DFT results

## SrCdO2 (P4/mmm)
r2SCAN results
average volume per atom: 15 Å^3/atom

## Ca4PdO6 (R-3c)
r2SCAN results
average volume per atom: 13 Å^3/atom

## Mn3W3B4 (#38)
r2SCAN results
average volume per atom: 10 Å^3/atom

## Cs2SiSe4 (C2/m)
r²SCAN+rVV10 results
average volume per atom: 35 Å^3/atom
lab value: volume = 35.12 Å³/atom (298 K, diffraction)

## Mo6Fe3NiN2 (P21)
r2SCAN results
average volume per atom: 12 Å^3/atom

## BaAu2SnSe4 (I222)
HSE06 results
average volume per atom: 30 Å^3/atom

## Al2AgLa (#166)
r2SCAN results
average volume per atom: 21 Å^3/atom

## BaCaC2O6 (#150)
HSE06 results
average volume per atom: 14 Å^3/atom
lab value: volume = 13.41 Å³/atom (diffraction)

## SnPb3Te4 (#166)
r²SCAN+rVV10 results
average volume per atom: 34 Å^3/atom

## AgSbSe (Pnma)
r²SCANh results
average volume per atom: 29 Å^3/atom

## GaInZnO4 (#11)
HSE06+D3 results
average volume per atom: 11 Å^3/atom

## La5PS4 (I4/mmm)
r²SCAN+rVV10 results
average volume per atom: 26 Å^3/atom

## Li3Ni2SbO6 (C2/m)
r²SCAN+U results
average volume per atom: 9 Å^3/atom
lab value: volume = 9.40 Å³/atom (298 K, diffraction)

## AlZnAg2 (#25)
r2SCAN results
average volume per atom: 16 Å^3/atom

## Be17Nb2 (#166)
r2SCAN results
average volume per atom: 9 Å^3/atom

## Ca5In2As6 (Pbam)
r2SCAN results
average volume per atom: 25 Å^3/atom

## Ti4CO (#119)
r2SCAN results
average volume per atom: 13 Å^3/atom

## Ti8SrBa7O24 (#107)
HSE06 results
average volume per atom: 13 Å^3/atom

## kravtsovite (Ag2PdS)
r2SCAN results
average volume per atom: 17 Å^3/atom

## Y2PS (#141), no spin
r²SCAN+rVV10 results
average volume per atom: 22 Å^3/atom

## CaSr3Si2O8 (#15)
r2SCAN results
average volume per atom: 14 Å^3/atom

## ReHg3Mg8S12 (#1)
r2SCAN results
average volume per atom: 23 Å^3/atom

## HgMg (#221)
r2SCAN results
average volume per atom: 21 Å^3/atom
lab value: volume = 20.35 Å³/atom (diffraction)

## Zn9Cu2Zr (#141)
r2SCAN results
average volume per atom: 14 Å^3/atom